A15 Nb3Ge (space group Pm-3n, cubic), biaxially strained by -0.5% in the (111) plane
functional: PET-MAD-S 1.6 (machine-learned potential)
volume: 17.1 Å³/atom
measured: unstrained Nb3Ge (Pm-3n): volume 17.25 Å³/atom (diffraction)

Mn3Si2 (space group R-3m, rhombohedral)
functional: SevenNet-l3i5 (machine-learned potential)
lowest optical phonon at the zone centre (negative if imaginary): 67.12 cm⁻¹

Sr3Sc2O6 (space group I4/mmm, tetragonal)
functional: rigid-ion Morse (force field)
elastic constant C44: 33.13 GPa
Poisson's ratio (Hill average): 0.312
longitudinal speed of sound in a polycrystal: 6.157 km/s
transverse speed of sound in a polycrystal: 3.220 km/s
elastic Debye temperature: 430.4 K

Ti5Rh4Co (space group P4/mmm)
functional: PET-OMat-S (machine-learned potential)
remark: without LO-TO splitting
highest zone-center phonon frequency: 284 cm-1